We ran PBEsol on Zn2Si2P3Sb (space group C2) and found that its computed smallest direct gap is 0.793 eV. When CdN6 (space group C2) (pressurized to 15 GPa) is calculated with DD-r2SCANH, the computed smallest direct gap is 3.447 eV. In the lab, unstrained CuSbS2 (Pnma) shows a smallest direct gap of 1.6 eV (300 K, optical absorption). When chalcostibite CuSbS2 (-1.6% [010] uniaxial strain) is calculated with PBEsol+D3(BJ), the computed smallest direct gap is 0.855 eV. When Ga3InP2As2 (space group P-4m2) is calculated with HSE06, the computed smallest direct gap is 1.523 eV. When Al2BaTe4 (space group I422) is calculated with BEEF-vdW, the computed smallest direct gap is 1.741 eV. When SrSiO3 (space group Pm-3m) (pressurized to 5 GPa) is calculated with PBEsol, the computed smallest direct gap is 3.995 eV. When NaLaS2 (space group R3m) is calculated with LDA, the computed smallest direct gap is 2.622 eV. When B3As2Sb (space group Imm2) ((010)-plane biaxial strain: +2.4%, cell clamped out of plane) is calculated with TASK, the computed smallest direct gap is 1.843 eV. We ran PBEsol+D3(BJ) on La2MgGeO6 (space group R-3) and found that its computed smallest direct gap is 4.573 eV. When TaRhO4 (space group I41md) is calculated with DD-RSH-CAM+SOC, the computed smallest direct gap is 3.645 eV. We ran r2SCAN on Tl2Te (space group P-3m1) and found that its computed smallest direct gap is 0.973 eV. When AgNaS (space group F-43m) is calculated with HSE06, the computed smallest direct gap is 1.307 eV. When LiIrSe2 (space group R-3m) (+3% biaxial strain in the (11-20) plane) is calculated with revPBE0, the computed smallest direct gap is 2.570 eV. As measured, unstrained VLuO4 (I41/amd) has a band gap of 3.8 eV (single crystal). When zircon-type VLuO4 ((001) in-plane biaxial strain of +2.4%) is calculated with HSE06, the computed smallest direct gap is 4.636 eV, the energy relative to the unstrained cell is 10.91 meV/atom and the mean in-plane stress, positive in tension is 5.350 GPa. As measured, MgGeP2 (sphalerite, F-43m) has a band gap of 2.0 eV. When MgGeP2 (space group P-4m2) is calculated with HSE06, the computed smallest direct gap is 1.060 eV. When AsSeCl (space group P3m1) is calculated with revM11, the computed smallest direct gap is 5.972 eV. In the lab, Ga0.75In0.25Sb (alloy, F-43m) shows a band gap of 0.5 eV (polycrystal, 300 K, electrical and optical). When Ga3InSb4 (space group R3m) is calculated with CAM-B3LYP, the computed smallest direct gap is 2.435 eV. We ran r2SCAN+SOC on Ga2AgS3I (space group Cm) and found that its computed smallest direct gap is 1.532 eV. When Li2K2SSe (space group P4mm) is calculated with RS-DDH, the computed smallest direct gap is 4.669 eV. We ran HISS on Ag3AsS2Te2 (space group C2) and found that its computed smallest direct gap is 1.384 eV. When Zn2GeSiN4 (space group I-42m) (uniaxial strain ∥ [001]: -3%, transverse dimensions constant) is calculated with MVS, the computed smallest direct gap is 2.770 eV. We ran HSE06 on Al4P3Sb (space group I-42m) (in the unit cell of Ga4P3Sb) and found that its computed smallest direct gap is 1.815 eV. We ran HSE06 on GaIn2Sc3N6 (space group P3m1) and found that its computed smallest direct gap is 2.271 eV. We ran r2SCAN on In4CdAs4S (space group R3m) (remark: doubtful: the gap is so narrow that the bands may be crossed or inverted) and found that its computed smallest direct gap is 0.139 eV. We ran LC-ωPBE+SOC on TiHfN2S (space group I4mm) ((001)-plane biaxial strain: +1%, cell clamped out of plane) and found that its computed smallest direct gap is 6.471 eV, its energy relative to the unstrained cell is 3.592 meV/atom and its mean in-plane stress, positive in tension is 3.165 GPa. In experiments on NaF (NaCl structure, Fm-3m), the band gap is 11.6 eV. When NaF (space group I4/mmm) is calculated with HISS, the computed smallest direct gap is 8.442 eV. When ScB3N4 (space group P-43m) is calculated with r2SCAN, the computed smallest direct gap is 4.000 eV. We ran PBE0 on TlLaOSe2 (space group Aem2) (in the unit cell of LaInOSe2) and found that its computed smallest direct gap is 2.220 eV. When SnCdPbS3 (space group P3m1) is calculated with vdW-DF3-opt1, the computed smallest direct gap is 0.401 eV. When SnSrSSe (space group P4/mmm) (in the unit cell of SrPbSSe) is calculated with HSE06, the computed smallest direct gap is 0.558 eV. We ran HSE06 on NbLi3O4 (space group I-42m) and found that its computed smallest direct gap is 7.093 eV, its hole mass (harmonic mean over directions) is 1.987 m_e, its shear modulus (Hill average) is 34.71 GPa, its Young's modulus (Hill average) is 88.22 GPa, its elastic constant C11 is 89.84 GPa and its elastic constant C12 is 51.22 GPa. When unstrained CdAg2SiS4 (Pmn21) is measured, the band gap is 2.56 eV (powder, diffuse reflectance). When CdAg2SiS4 (space group Pmn21) ((010)-plane biaxial strain: +1.6%, cell clamped out of plane) is calculated with r2SCAN+D4, the computed smallest direct gap is 1.467 eV.